Calculated properties

Within r2SCAN, ScNbFe4 in P-6m2 (at 2.5 GPa) is found to have a theoretical band gap of 0.00 eV.

Al$_4$N$_3$P in P$\bar{4}$3m was studied in PET-MAD-S 1.6 (machine-learned potential), where its lowest optical phonon at the zone centre (negative if imaginary) equals 269.3 cm⁻¹.

Measurements on NiAl (Pm-3m) find a shear modulus of 71.5 GPa (B2, 298 K), a Young's modulus of 190 GPa, a C11 of 199 GPa, a C12 of 137 GPa, a C44 of 112 GPa (B2, single crystal, 298 K) and a Poisson's ratio of 0.307. B2 NiAl in Pm-3m was studied in EAM (force field), where its shear modulus (Hill average) equals 24.30 GPa, its Young's modulus (Hill average) equals 67.42 GPa, its elastic constant C11 equals 104.2 GPa, its elastic constant C12 equals 97.28 GPa, its elastic constant C44 equals 65.41 GPa and its Poisson's ratio (Hill average) equals 0.387.

As measured, NiPt (disordered, Fm-3m) has a saturation moment per atom of 0.25 μB (disordered, vibrating sample magnetometer). NiPt in R$\bar{3}$m was studied in LDA (VWN), where its magnetic moment equals 0.49 μB per atom.

Within PBEsol, HfO$_8$Zr$_3$ in R$\bar{3}$m is found to have a formation energy of -3.55 eV per atom.

AsHg$_3$P in P$\bar{6}$m2 was studied in SCAN, where its theoretical band gap equals 0.00 eV.

Mg$_3$Pb$_2$S$_4$Se in Imm2 was studied in PBEsol, where its hole mass (harmonic mean over directions) equals 1.279 m_e.

Experimentally, FePd (alloy, Fm-3m) at ambient pressure has a saturation moment per atom of 1.685 μB (magnetic induction). Within LDA, L10 iron palladium (under 1.5 GPa pressure) is found to have a magnetic moment of 1.57 μB per atom.

Within PET-OMat-S (machine-learned potential), MgO$_4$Zn$_3$ in R3m (ε_[1$\bar{1}$00] = +2%, uniaxial) is found to have a volume of 12.4 Å³ per atom.

Within EAM (force field), Ag$_3$Co$_3$Fe$_2$ in P4mm (remark: without LO-TO splitting) is found to have a highest zone-center phonon of 264 cm⁻¹.

Within SevenNet-l3i5+D3(BJ) (machine-learned potential), CdO$_2$Zn in R3m (under biaxial strain of +1% in the (11$\bar{2}$0) plane) (remark: without LO-TO splitting) is found to have a highest zone-center phonon of 532 cm⁻¹.

diruthenium phosphide in Pnma (under biaxial strain of +1% in the (001) plane) was studied in PBE, where its density of states within about 0.4 eV of the Fermi level equals 0.928 states/eV per atom.

Mn$_2$SSe in R$\bar{3}$m (under biaxial strain of +4.5% in the (0001) plane) was studied in PBEsol, where its magnetic moment equals 0.00 μB per atom.

Within PBEsol+U, Nb$_2$O$_{10}$TaV in Pm (ε_[010] = -2%, uniaxial) (remark: doubtful: the differences between the cells may be largely numerical noise or rounding) is found to have a hole mass (harmonic mean over directions) of 2.565 m_e.

Within PBEsol, a 2D slab of tungsten ditelluride (uniaxial Δa/a$_0$ = +3% at fixed transverse dimensions, with a the shortest lattice vector) is found to have a mean distance to the nearest neighbour of 2.710 Å, a height between the outermost atoms of 3.584 Å, a shortest distance from W to its first shell of neighbours of 2.710 Å and a longest distance from W to its first shell of neighbours of 2.727 Å.

Ge$_3$Si$_2$Sn in Imm2 (under biaxial strain of +1.2% in the (001) plane) was studied in PBEsol, where its lattice constant a equals 4.091 Å, its lattice constant b equals 12.26 Å, its lattice constant c equals 5.668 Å, its density equals 4.588 g/cm³, its mean distance to the nearest neighbour equals 2.440 Å and its shortest distance from Sn to its first shell of neighbours equals 2.602 Å.

Within PBE+D3(BJ), MoSeTe in R3m ((0001) plane strained biaxially by +2.4%, remaining dimensions unchanged) is found to have an energy relative to the unstrained cell of 13.80 meV/atom and a mean in-plane stress, positive in tension of 4.254 GPa.

Within LAK, magnesium oxide in P4$_2$/mnm is found to have a hole mass (harmonic mean over directions) of 2.048 m_e.

In experiments on Ga4Na (I4/mmm), the volume is 19.96 Å³/atom (diffraction). Ga$_4$Na in I4/mmm was studied in r2SCAN, where its volume equals 19.5 Å³ per atom.

GeMoS$_4$ in Imma (using the SnMoS$_4$ cell parameters) was studied in PBEsol, where its density of states within about 0.4 eV of the Fermi level equals 0.445 states/eV per atom.

Within PBE, LiSrIn3P4 in P-43m is found to have an electron effective mass of 0.06 electron masses.

AgAl$_5$Se$_8$ in F$\bar{4}$3m (under biaxial strain of -4.5% in the (001) plane) was studied in mBJ, where its electron effective mass equals 0.25 electron masses.

Within r2SCAN, LaLuO$_6$Sc$_2$ in P$\bar{3}$m1 is found to have a hole mass (harmonic mean over directions) of 1.944 m_e.

Within SevenNet-0 (machine-learned potential), CuNaO$_4$Sc$_2$ in C2/m is found to have a volume of 12.9 Å³ per atom.

Within PET-MAD-S 1.6 (machine-learned potential), CCu$_3$Se in Amm2 (ε_[010] = +1.6%, uniaxial) is found to have a volume of 12.7 Å³ per atom.

tungsten tetraboride in Immm (under biaxial strain of +0.75% in the (001) plane) was studied in rev-vdW-DF2, where its density of states within about 0.2 eV of the Fermi level equals 0.084 states/eV per atom.

Co$_2$MoSb$_4$V in P$\bar{6}$m2 was studied in LDA, where its density equals 8.956 g/cm³, its mean distance to the nearest neighbour equals 2.541 Å, its lattice constant a equals 3.675 Å, its lattice constant c equals 11.91 Å and its mean distance from the Sb site to its 6 nearest neighbours equals 2.597 Å.

Ag2NiSi2O6 in Fdd2 was studied in PBE+U, where its volume equals 13.9 Å³ per atom.

Within SevenNet-0 (machine-learned potential), AsPTa$_2$ in P$\bar{6}$m2 (ε_[11$\bar{2}$0] = +3%, uniaxial) is found to have an energy relative to the unstrained cell of 6.513 meV/atom and a uniaxial stress, positive in tension of 4.153 GPa.

AlC$_3$V$_4$ in P6$_3$/mmc (using the V$_4$InC$_3$ cell parameters) was studied in PBE, where its mean distance to the nearest neighbour equals 2.164 Å and its mean distance from the Al site to its 12 nearest neighbours equals 2.915 Å.

As measured, In0.5Ga1.5O3 (alloy, monoclinic beta-Ga2O3 type (dominant), C2/m) has a band gap of 4.55 eV (film). Ga$_3$InO$_6$ in Cm (ε_[100] = -1%, uniaxial) was studied in HSE06@PBE, where its theoretical smallest direct gap equals 3.346 eV.

Al$_2$GaN$_3$ in P3m1 (under biaxial strain of +0.5% in the (0001) plane) was studied in PET-MAD-S 1.6 (machine-learned potential), where its energy relative to the unstrained cell equals 0.727 meV/atom and its mean in-plane stress, positive in tension equals 2.150 GPa.